Simulation summary

Formula & Symmetry & Case & expt. & Method & Remark & Result \\
\hline
Ta5NbN6 & R3 & at 9 GPa & - & DFT (PBEsol) & - & mean atomic volume 12.4 Å^3/atom \\
indium phosphate & Pnma & -2.4% [010] uniaxial strain & unstrained InPO4 (Cmcm): volume = 11.75 Å³/atom (diffraction) & DFT (PBEsol) & - & mean atomic volume 12.3 Å^3/atom \\
LiInPI & R3m & at a pressure of 2 GPa & - & PBE+D3(BJ) & doubtful & hole effective mass m$_{h}$* harmonically averaged over directions 0.410 m₀ \\
Nb$_{2}$WMo & P2/m & -2.4% (100) biaxial strain & - & DFT (LDA) & - & mean atomic volume 15.7 Å^3/atom \\
CdZnTe$_{2}$ & P3m1 & -1.5% [11$\bar{2}$0] uniaxial strain & - & PBE0@PBE & - & calculated min. direct gap 2.228 eV \\
SrPbHf$_{2}$O$_{6}$ & Pmm2 & - & - & PBE0@PBE & - & calculated min. direct gap 5.489 eV \\
Ru$_{6}$Ge$_{2}$Si & P$\bar{6}$ & -1% (0001) biaxial strain & - & PW91 & - & density of states within about 0.2 eV of the Fermi energy 0.833 states/eV per atom; energy relative to the unstrained structure 3.595 meV atom⁻¹; average in-plane stress (σ$_{xx}$ + σ$_{yy}$)/2 (tensile > 0) -4.048 GPa \\
LaSbTe & P4/nmm & +0.8% biaxial strain in the (110) plane & - & DFT (PBE) & - & mean atomic volume 31.9 Å^3/atom \\
CuGaSeTe & I212121 & +3% biaxial strain in the (001) plane & - & PET-MAD-S 1.6 (machine-learned potential) & - & energy relative to the unstrained structure 8.786 meV atom⁻¹; average in-plane stress (σ$_{xx}$ + σ$_{yy}$)/2 (tensile > 0) 1.900 GPa \\
CdZnSn2O6 & R3 & - & - & DFT (PBEsol) & doubtful: it includes the strain energy of another functional's geometry & E$_{f}$ -1.53 eV/atom \\
Si$_{2}$CGe & P3m1 & - & - & rev-vdW-DF2 & - & density of states within about 0.4 eV of the Fermi energy 0.225 states/eV per atom \\
Mg$_{2}$SnSe$_{6}$Te & - & two-dimensional (2D) nanosheet & - & PW91 & doubtful & CBM depth below vacuum 4.91 eV \\
W$_{3}$RuCN$_{3}$ & P3m1 & - & - & DFT (PBEsol) & - & density of states within about 0.2 eV of the Fermi energy 0.607 states/eV per atom \\
Ge$_{2}$Ga$_{2}$Te$_{5}$ & P$\bar{3}$m1 & +2.4% (0001) biaxial strain & - & rev-vdW-DF2 & doubtful & density of states within about 0.2 eV of the Fermi energy 0.397 states/eV per atom; energy relative to the unstrained structure 6.557 meV atom⁻¹ \\
Al4As3Sb & Cm & +4.5% biaxial strain in the (010) plane, other dimensions held & - & HSE06@PBE & - & calculated energy band gap 1.05 eV \\
NaCa$_{2}$Nb$_{3}$O$_{10}$ & P4/mmm & - & - & DFT (PBE) & without LO-TO splitting & maximum zone-center phonon frequency (no LO-TO splitting) 906 1/cm \\